DFT results

compound, symmetry, case, theory, theoretical electronic band gap [eV], experimental value
Ba3RaF8, Pm-3m, -, r2SCAN-L, 6.6, -
ZnCdSe2, Cmmm, -, r2SCAN0, 2.9, "ZnCdSe2 (alloy, F-43m): band gap 2.1 eV (experimental value quoted from Adachi's 2009 compilation)"
In3GaSe4, R3m, ε_biax = -1.5% in the (0001) plane, DFT (LDA), 0.5, -
CaWO4, I41/a, under uniaxial strain of +2% in the [001] direction, r2SCAN+D3(BJ), 4.6, -
IrAgCu6, P4/mmm, -, DFT (r2SCAN), 0.0, -
wurtzite BeSe, P63mc, -, PBEsol+D3(BJ), 4.1, "BeSe (adamantine, F-43m): band gap 4.3 eV (300 K)"
Mo4Ir3Pt, Cmm2, -, optB86b-vdW, 0.0, -
Ba2ScBiO6, R-3, ε_biax = +1% in the (0001) plane, M05-2X, 6.8, -
ZrSn2S4Se2, P3m1, at 1 GPa, B1WC, 1.3, -
Nb2WMo, Pmmm, -, DFT (PBEsol), 0.0, -
TiSiC2, R3m, under uniaxial strain of -0.5% in the [0001] direction, rSCAN, 1.6, -
Ti2S, P63/mmc, on the lattice of Hf2S, HSE12, 0.0, "unstrained Ti2S (Pnnm): band gap 0 eV (metallic, no gap)"
Ti2NbAl5, Pmmm, -, hybrid DFT (HSE06), 0.0, -
Zr2Mo, P-3m1, -, hybrid DFT (HSE06), 0.0, -
HfSn2S6, R-3, -, HSE06+D3(BJ), 1.4, -
Rb2Li2SeTe, P4mm, -, DD-r2SCANH, 4.1, -
BaNiO3, P63mc, under uniaxial strain of +3% in the [11-20] direction, hybrid DFT (HSE06), 3.2, -
Pd4Ni, I4/mmm, under uniaxial strain of +2% in the [110] direction, LDA (VWN), 0.0, -
3R β-CuCNS, R3m, -, hybrid DFT (HSE06), 3.4, "band gap 3.6 eV (beta, hexagonal (rhombohedral), powder, UV-visible absorption)"
CaBi2S4, C2/m, -, DD-r2SCANH, 2.4, -
KTiO3, C2/m, in the KHfO3 lattice, hybrid DFT (HSE06), 3.1, -
SrGaPO, P3m1, -, B1WC, 2.7, -
Hf2SiO, P63/mmc, -, HSE12s+SOC, 0.0, -
Zr4PdPtSi4, C2/m, -, WC, 0.0, -